DFT results

formula  space group  system  experiment  functional  remark  result
CuAlCOCl4  P-1  +1% axial strain in the [100] direction  -  r2SCAN+D3(BJ)  without LO-TO splitting  maximum zone-center phonon frequency (no LO-TO splitting) 2165 cm-1
ordered In0.25Ga0.25Al0.5Sb  Cm  -  -  HSE06 hybrid DFT  -  average distance between Sb and its 4 nearest neighbours 2.710 Å
Ba2SrLu4O9  R3  -  -  r2SCAN meta-GGA  -  harmonic average of the effective mass of holes over crystal directions 1.178 m_0; highest Γ-point phonon frequency of the simulation cell 689.5 cm-1; alloy formation enthalpy from the R3 parent compounds Ba3Lu4O9 and Sr3Lu4O9 -11.20 meV atom⁻¹
Y2GeCl2  C2/m  -  -  HSE06+D3(BJ)  -  calculated bandgap 0.36 eV
NaBiHf2O6  Imm2  -  -  r2SCAN meta-GGA  -  formation energy per atom -2.85 eV atom⁻¹
WCuIrRh  F222  -  -  MACE-MPA-0 (machine-learned potential)  -  V/N 14.0 Å^3/atom
L12 MnPt3  Pm-3m  -  -  r2SCAN meta-GGA  without LO-TO splitting  maximum zone-center phonon frequency (no LO-TO splitting) 208 cm-1
Cs2Rb2BeP2  R-3m  -  -  r2SCAN meta-GGA  -  harmonic average of the effective mass of holes over crystal directions 1.543 m_0
Nb2Pt  I4/mcm  -  -  PBEsol+DMFT  -  largest local d moment surviving at long times in the paramagnet 0.130 μ_B; highest instantaneous on-site magnetic moment of the d electrons 1.750 μ_B; quasiparticle mass enhancement 1.112
Y3LuB4  Cm  (001)-plane biaxial strain: +1.6%, cell clamped out of plane  -  r2SCAN meta-GGA  -  wavenumber of the lowest-lying optical phonon at the Brillouin zone centre (negative if imaginary) 109.5 cm-1
rutile tin(IV) oxide  P4_2/mnm  (100)-plane biaxial strain: -3.6%, cell clamped out of plane  unstrained SnO2 (rutile, P42/mnm): band gap 3.8 eV (powder, UV-vis-NIR diffuse reflectance)  GGA-PBEsol  -  calculated direct band gap 1.942 eV
Fr2MoCuI6  Fm-3m  -  -  r2SCAN meta-GGA  not the ground state  formation energy per atom -0.97 eV atom⁻¹